DFT results

1. rock-salt cesium fluoride (No. 225), +0.75% equibiaxial strain in (001): DFT (r2SCAN) volume 27.5 Å³/atom; vs experimental value: unstrained CsF (Fm-3m): volume = 27.11 Å³/atom (diffraction)
2. Ag$_{2}$Ti (No. 129): hybrid DFT (HSE06) formation energy -0.03 eV/atom
3. NbSbP2O10 (P4mm), +1.6% biaxial strain in the (001) plane: PET-MAD-S 1.6 (machine-learned potential) energy relative to the unstrained cell 6.702 meV/atom, mean in-plane stress, positive in tension 5.680 GPa
4. ordered Sn$_{1.5}$Si$_{1.5}$C (No. 156): PET-OMat-S (machine-learned potential) formation energy 0.22 eV/atom
5. Ca2LuWO6 (C2/m): DFT (r2SCAN) mean distance from the Ca site to its 5 nearest neighbours 2.406 Å
6. WSCl$_{4}$ (tungsten thiotetrachloride) (No. 2), pressure: 1 GPa: rVV10 calculated band gap 1.57 eV
7. ZnSr$_{2}$Si$_{3}$ (No. 8): vdW-DF-cx density of states within about 0.2 eV of the Fermi level 0.249 states/eV per atom
8. ordered ScSi$_{0.5}$Ge$_{0.5}$Se$_{3}$ (No. 146): DFT (LDA) calculated band gap 0.93 eV
9. lonsdaleite germanium, +0.8% equibiaxial strain in (0001): PET-OMat-S (machine-learned potential) energy relative to the unstrained cell 1.277 meV/atom, mean in-plane stress, positive in tension 1.050 GPa
10. CaYAgSSe2 (Cmcm): PET-MAD-S 1.6+D3(BJ) (machine-learned potential) (remark: without LO-TO splitting) highest zone-center phonon frequency 253 cm-1
11. Mo$_{6}$B$_{2}$Ge (No. 149): PET-MAD-S 1.6 (machine-learned potential) formation energy 0.19 eV/atom
12. BaIrNiGa (R3m): MACE-MPA-0 (machine-learned potential) volume 22.8 Å³/atom
13. BaY2S2Se2 (Cccm): DFT-PBEsol formation energy -1.86 eV/atom
14. NiNa$_{2}$O$_{2}$ (No. 166), using the Ag$_{2}$NiO$_{2}$ cell parameters: hybrid DFT (HSE06) (remark: doubtful: it relaxed to a cell whose proportions differ from the given one's by over 8%) net magnetic moment 0.31 μB/atom
15. Sr5MgS6 (C2/m), on the lattice of Ca5MgS6: hybrid DFT (HSE06) calculated smallest direct gap 3.687 eV
16. AlAu$_{2}$Y$_{2}$ (No. 65): DFT (r2SCAN) (remark: without LO-TO splitting) highest zone-center phonon frequency 286 cm-1
17. GaNiHf$_{4}$ (No. 97): DFT-PBEsol volume 18.2 Å³/atom
18. Na$_{2}$CsSbSe$_{2}$S$_{2}$ (No. 42): SOGGA11 mean electronic relative permittivity 3.704, long-wavelength refractive index (mean over directions) 1.924
19. ordered In$_{0.25}$Al$_{0.75}$Sb$_{0.75}$As$_{0.25}$ (No. 160): DFT (r2SCAN) density 4.535 g/cm³, mean distance to the nearest neighbour 2.618 Å, lattice constant a 4.347 Å, lattice constant c 42.69 Å, mean distance from the Sb site to its 4 nearest neighbours 2.699 Å
20. Sn$_{2}$Mo$_{2}$LaC (No. 123): DFT (r2SCAN) volume 19.5 Å³/atom
21. ordered Ga$_{0.25}$Al$_{0.75}$N (No. 12), -1% equibiaxial strain in (001): DFT-PBEsol volume 8.4 Å³/atom
22. LaTaO$_{4}$ (lanthanum tantalate) (No. 88): hybrid DFT (HSE06) calculated band gap 6.38 eV
23. ZnSiAs2 (R3m), -1% biaxial strain in the (11-20) plane: DFT-PBEsol density of states within about 0.2 eV of the Fermi level 0.143 states/eV per atom, energy relative to the unstrained cell 1.581 meV/atom, mean in-plane stress, positive in tension -1.148 GPa
24. Cu$_{2}$GeCl$_{6}$ (No. 148): r2SCAN+D3(BJ) volume 21.1 Å³/atom